DFT results

franklinite (ZnFe2O4)
functional: PBE
m_spin(Fe): 3.62 Bohr magnetons
m_spin(O): 0.08 Bohr magnetons
measured: ordered moment 4 μB (spinel, for Fe, extrapolated to 0 K)

Ba2BiFeS5 (Pnma)
functional: PBE
m_spin(Fe): 3.26 Bohr magnetons
measured: ordered moment 3.78 μB (for Fe, at a low temperature, by neutron diffraction, on a powder)